r²SCAN+rVV10 predicts that orthorhombic Rb₂MoO₄ in Pnma has a net moment of 0.00 μB/atom.
r2SCAN meta-GGA predicts that MnFe₄B₂P in I4/mcm has a net moment of 1.40 μB/atom. Experimentally, MnFe4B2P (alloy, tetragonal Cr5B3 type, I4/mcm) has a saturation moment per atom of 0.9387 μB (5 K, SQUID magnetometry).
r2SCAN meta-GGA gives Sr₃Bi₂Se₆ in Cmcm a net moment of 0.00 μB/atom.
r2SCAN meta-GGA gives Hf₄Co₂In₅ in Pbam a net moment of 0.00 μB/atom.
r2SCAN meta-GGA gives FeNi₂ in Immm a net moment of 1.40 μB/atom. Measurements on FeNi2 (alloy, Fm-3m) find a saturation moment per atom of 1.444 μB (2 K, SQUID).
r2SCAN meta-GGA gives Sc6NpO12 in R-3 (remark: the magnetic order is undecided) a net moment of 0.05 μB/atom.
revTPSS predicts that PrMg₅ in P6/mmm (remark: 4f moments left out) has a net moment of 0.00 μB/atom.
r2SCAN meta-GGA gives Mn2Al13 in P-1 a net moment of 0.00 μB/atom.
r2SCAN meta-GGA gives Dy₂Cd₃ in Cmcm (remark: 4f moments left out; the magnetic order is undecided) a net moment of 0.00 μB/atom.
r2SCAN meta-GGA gives MnCoB in Fmmm a net moment of 0.63 μB/atom.
DFT (PBEsol) gives Zr₆Sb₂N in C2/m a net moment of 0.00 μB/atom.
r²SCAN+rVV10 predicts that CrGa15Si8Te8 in C2 has a net moment of 0.00 μB/atom.
r²SCAN+rVV10 gives ScZr₂Si₂ in P4/mbm (remark: the magnetic order is undecided) a net moment of 0.16 μB/atom.
r2SCAN meta-GGA predicts that Ag2CdSiSe2S2 in Pc has a net moment of 0.00 μB/atom.
r2SCAN meta-GGA gives VCoSi in Pnma a net moment of 0.00 μB/atom.
r2SCAN meta-GGA predicts that LiY(SO4)2 in I-4 has a net moment of 0.00 μB/atom.
r2SCAN meta-GGA gives cubic Na₂WO₄ a net moment of 0.00 μB/atom.
r2SCAN meta-GGA gives NaPt₄Ga₂ in P4₂/mnm a net moment of 0.00 μB/atom.
r2SCAN meta-GGA gives Co2O(PO4) in I41/amd a net moment of 0.00 μB/atom.
r2SCAN meta-GGA gives ZnAlPSe in R3m a net moment of 0.00 μB/atom.
r²SCAN+rVV10 predicts that Sr2Mg3Al in P63/mmc has a net moment of 0.00 μB/atom.
DFT (PBEsol) predicts that BaAl₃Si in I4mm has a net moment of 0.00 μB/atom.
r²SCAN+U+rVV10 predicts that InCr(BO3)2 in R-3 (remark: the magnetic order is undecided) has a net moment of 0.30 μB/atom.
r²SCANh predicts that TaBe₈Sn₇As₁₆ in I4̄ has a net moment of 0.03 μB/atom.
DFT (PBEsol) gives LaRh3B2 in P6/mmm a net moment of 0.00 μB/atom.
r2SCAN meta-GGA predicts that GaSn₂Bi in R3m has a net moment of 0.00 μB/atom.
r2SCAN meta-GGA predicts that NbNi₄ in Imma has a net moment of 0.00 μB/atom.
r2SCAN meta-GGA gives AuCr₇N₁₆ in Amm2 a net moment of 0.09 μB/atom.
r²SCANh predicts that ZrGe8Si15S48 in P1 has a net moment of 0.00 μB/atom.
optB88-vdW predicts that CoTaTe₂ in P2₁/c has a net moment of 0.00 μB/atom.
HSE06 hybrid DFT predicts that Zn₂Sn₃O₈ in P4₃32 has a net moment of 0.00 μB/atom.
r2SCAN meta-GGA gives Ti₃SiN in P4/mmm a net moment of 0.05 μB/atom.